DFT results

Compound	Space group	Case	Theory	Result	measured
gallium(III) sulfide (Ga2S3)	Cmc2_1, orthorhombic	-	vdW-DF3-opt1	volume 19.9 A^3/atom	Ga2S3 (Cc): volume 21.34 Å³/atom (294 K, diffraction)
Cs2LiSbCl6	Fm-3m, cubic	with the lattice vectors of Cs2LiYCl6	HSE06+BSE	refractive index n at 589 nm with electron-hole interaction 2.104	-
yttrium bismuth copper oxide YBiCu2O4	P-6m2, hexagonal	2/2 superlattice	PBEsol	hole effective mass (harmonic mean over directions) 2.507 m0; median optical excitation energy 4.914 eV	-
VGeSi	I4mm, tetragonal	-	PBEsol	density of electronic states g(E) within roughly 0.2 eV on either side of the Fermi level 0.416 states/eV per atom; mean carrier speed at the Fermi energy 4.882 10⁵ m/s; G_Hill 127.2 GPa; VRH-averaged elastic modulus E 303.3 GPa; elastic stiffness coefficient c11 250.6 GPa; elastic stiffness coefficient c12 146.5 GPa	-